When rhombohedral intermetallic Rb3Au3Bi2 (space group #166) is calculated with r2SCAN meta-GGA, the computed band gap is 1.26 eV.
We ran rev-vdW-DF2 on cubic PI4Br (space group #215) and found that its E_f is -0.09 eV atom⁻¹.
We ran r2SCAN meta-GGA on rhombohedral intermetallic CaMg2Ni9 (space group #166) and found that its highest magnetic moment on any atom is 0.55 μB, its magnetization is 0.29 T, its spin polarization ratio at the Fermi energy (absolute value) is 49 % and its energy advantage of parallel spin alignment over the best alternative arrangement is 18 meV per magnetic atom.
When orthorhombic intermetallic LuNi2 (space group #74) is calculated with r2SCAN meta-GGA, the volume per atom is 15.5 Å3/atom. When LuNi2 (Fd-3m) is measured, the volume is 14.81 Å³/atom (diffraction).
We ran r2SCAN meta-GGA on monoclinic Be4SiN4 (space group #8) and found that its E_f is -1.26 eV atom⁻¹.
We ran r2SCAN meta-GGA on BaCe2EuO6 (space group Pmc21) and found that its computed band gap is 0.00 eV.
When trigonal Na2Al2O(BO3)2 (space group #147) is calculated with r2SCAN+rVV10, the net spin moment is 0.00 Bohr magnetons per atom.
When RbAgNi4Se4 (space group P4/mmm) is calculated with r2SCAN+rVV10, the density ρ is 6.55 g/cc, the energy relative to competing phases is 141 meV atom⁻¹, the energy of cohesion is 3.78 eV atom⁻¹ and the total DOS at the Fermi energy is 0.54 per eV per atom.
When Na4Ni3MnO8 (space group R-3m) is calculated with PBE+U, the E_f is -1.48 eV atom⁻¹.
When WBeB (space group Pnma) is calculated with GGA-PBE, the E_f is -0.31 eV atom⁻¹.
When tetragonal Nb2Se (niobium selenide) (space group #129) is calculated with vdW-DF-cx, the density ρ is 7.92 g/cc, the energy relative to competing phases is 14 meV atom⁻¹ and the total DOS at the Fermi energy is 0.63 per eV per atom.
When Ag3CrO4Cl (space group P4/nmm) is calculated with r2SCAN meta-GGA, the net spin moment is 0.00 Bohr magnetons per atom.